ilmenite nickel titanate [R-3]
functional: vdW-DF2
unit-cell parameter a: 5.149 angstrom
unit-cell parameter c: 14.140 angstrom
expt.: a = 5.032, c = 13.792 Å (ilmenite)

RbCu2VS4 [Ama2]
functional: PBEsol
unit-cell parameter a: 7.305 angstrom
b lattice parameter: 18.110 angstrom
unit-cell parameter c: 5.333 angstrom
expt.: a = 7.382, b = 18.187, c = 5.413 Å (293 K, diffraction, on the paper's own axes)